Computed values

YFeNiSi2 (I-4m2), (116) surface
functional: r2SCAN meta-GGA
surface energy σ: 1.74 J m⁻²

Ti₉In₄C₆ (R3̄m), (0001) slab
functional: r2SCAN meta-GGA
surface energy σ: 0.45 J m⁻²

ordered Zr₀.₅Ti₀.₅In (I4/mmm)
functional: r2SCAN meta-GGA
atomic volume: 20.6 Å3/atom

Ta₅C₄Sb₂ (R3̄m)
functional: r2SCAN meta-GGA
formation energy: -0.51 eV atom⁻¹

LiCa₇Cu₈O₁₆ (Cm), (001) slab
functional: r2SCAN meta-GGA
surface energy σ: 1.22 J m⁻²

Cr₁₆SiB₁₅ (Amm2), (113) slab, no spin
functional: DFT (PBEsol)
surface energy σ: 3.42 J m⁻²

K₂La₂Se₃ (R3̄m)
functional: vdW-DF-cx
formation energy: -1.61 eV atom⁻¹

Cu₁₇S₈ (P1̄)
functional: r2SCAN meta-GGA
atomic volume: 15.4 Å3/atom

BaAlTaO₅ (Cmce)
functional: r2SCAN meta-GGA
formation energy: -3.26 eV atom⁻¹

RbPtCu₅AlAs₂ (P3m1)
functional: r2SCAN meta-GGA
average surface energy γ_avg of the Wulff particle: 0.67 J m⁻²
fractional area of the dominant set of symmetry-equivalent faces on the Wulff polyhedron: 45 %
equilibrium morphology flatness: 1.85
elongation ratio of the Wulff shape: 1
sphericity Ψ of the equilibrium particle shape: 0.86
formation energy ΔEf for a 5 nm crystallite: -0.210 eV atom⁻¹

BiVO4 (P3221)
functional: r2SCAN meta-GGA
formation energy: -2.08 eV atom⁻¹

nickel digermanide (Cmce), dilute P dopant
functional: r2SCAN meta-GGA
P solution enthalpy: 0.12 eV
dissolution energy of phosphorus at saturation: 0.64 eV
ΔV per P atom: -1.7 Å3
heat of solution at saturation minus that from the element: 0.52 eV

La₆UO₁₂ (R3̄)
functional: r2SCAN meta-GGA
atomic volume: 16.7 Å3/atom
measured: volume = 16.62 Å³/atom (diffraction)

TlAgMgHgS₄ (I4̄), (103) slab
functional: r2SCAN meta-GGA
remark: perhaps lowered by a distortion
surface energy σ: 0.43 J m⁻²

V₉W₅Se₂₄ (Pmm2)
functional: r2SCAN meta-GGA
bulk modulus K: 56 GPa

Sr₃MgOs₂Si₃ (P4/nmm)
functional: DFT (PBEsol)
formation energy: -0.40 eV atom⁻¹

FeNiP (P4/nmm), (211) slab
functional: r2SCAN meta-GGA
work function φ: 4.79 eV

Cu₂CdGeTeSe₃ (Cm), (100) slab
functional: r²SCAN+rVV10
remark: may be polar
surface energy σ: 0.57 J m⁻²

Hf₂NbRh₂B₃ (Cmcm)
functional: DFT (PBEsol)
atomic volume: 12.4 Å3/atom

RbSb (P2₁/c)
functional: r²SCAN+rVV10
atomic volume: 41.4 Å3/atom
measured: volume = 41.24 Å³/atom (293 K, diffraction)

Pt₄Cu₅ (I4/mmm)
functional: r2SCAN meta-GGA
G-modulus: 64 GPa
tensile modulus: 175 GPa

Hf₂Ta₄Os₂Rh₅Sb₅Te₂ (C2), (421) slab
functional: r2SCAN meta-GGA
remark: may be polar
surface energy σ: 1.68 J m⁻²

ThRu₂Si₂ (I4/mmm), (103) slab
functional: r²SCAN+rVV10
surface energy σ: 2.13 J m⁻²

ordered NiGe₀.₇₅Si₀.₂₅ (P2₁/m), (012) slab, no spin
functional: r²SCAN+rVV10
work function φ: 4.80 eV

Ti₅C₄N (I4/m)
functional: r2SCAN meta-GGA
ρ: 5.01 g cm⁻³
E_hull (compound itself excluded from the hull): -8 meV per atom
cohesive energy of the solid: 7.07 eV atom⁻¹
density of states at the Fermi level: 0.19 per eV per atom

CsMo₃Se₃ (P6₃/m)
functional: r²SCAN+rVV10
ρ: 6.15 g cm⁻³
E_hull (compound itself excluded from the hull): -60 meV per atom
cohesive energy of the solid: 4.70 eV atom⁻¹
measured: density = 6.15 g/cm³ (X-ray density)

Sc6Cu16Al7 (Fm-3m)
functional: r2SCAN meta-GGA
remark: the magnetic order is undecided
maximum local magnetic moment: 0.06 Bohr magnetons
μ0M: 0.03 T
absolute value of the spin polarization at EF: 4 %

GdAs₂₃Te₁₂Se₂₄ (Cm)
functional: r²SCAN+rVV10
atomic volume: 26.1 Å3/atom

Ga₂Ge₂O₇ (C2/c), carriers: electrons
functional: HSE06 with spin-orbit coupling where it matters, over all directions
electron band mass: 0.33 m₀

Ta₁₂Nb₁₂Sn₇C₁₂ (P6̄m2)
functional: r2SCAN meta-GGA
remark: with spin-orbit coupling
E_hull (compound itself excluded from the hull): 32 meV per atom

Bi₂Mg₈O₁₁ (C2)
functional: r²SCAN+U
bulk modulus K: 94 GPa

ordered Sr₀.₇₅Ca₀.₂₅O (Pm3̄m)
functional: r²SCAN+rVV10
atomic volume: 16.2 Å3/atom